Q: What does DFT (PBEsol) give for the (010) surface of InScN2 in Pna21 (3.5 Å film)?
A: The conduction band minimum below the vacuum level is 2.77 eV.

Q: What does MS2 give for a freestanding sheet of 2H-cadmium(II) iodide in No. 164 (N = 4 layers)?
A: The conduction band minimum below the vacuum level is 3.80 eV.

Task: estimate the HSE06@PBE result for a neutral missing Te atom (v_{Te}) in a sheet of ordered AlTe₀.₅Se₀.₅ (36 atoms/cell) (remark: doubtful).
Answer: conduction band minimum below the vacuum level 3.86 eV

Q: What does DFT (PBEsol) give for the (100) surface of ZrS2 in Pca21 (12.8 Å film)?
A: The conduction band minimum below the vacuum level is 3.07 eV.

Experiment gives SnS2 (P-3m1) an electron affinity of 4.16 eV (single crystal, 300 K, slight surface contamination, possible band bending, XPS and IPES).
Task: estimate the PBE0@PBE result for a freestanding sheet of 1T-tin(IV) sulfide (N = 2 layers).
Answer: conduction band minimum below the vacuum level 4.66 eV

Task: estimate the HSE06@PBE result for the (100) ordered Ge₀.₂₅Si₀.₇₅ surface in No. 31 (H-passivated thin film, t = 5.9 Å).
Answer: conduction band minimum below the vacuum level 2.68 eV

Experimentally, InSe (layered, R3m) has an electron affinity of 4.45 eV (few layers).
Q: What does PBE0@PBE give for a freestanding sheet of rhombohedral indium(II) selenide (1 ML)?
A: The conduction band minimum below the vacuum level is 3.80 eV.

Task: estimate the DFT (PBE) result for the (112̄0) CuInPI surface in No. 160 (18.6 Å thin film).
Answer: conduction band minimum below the vacuum level 3.97 eV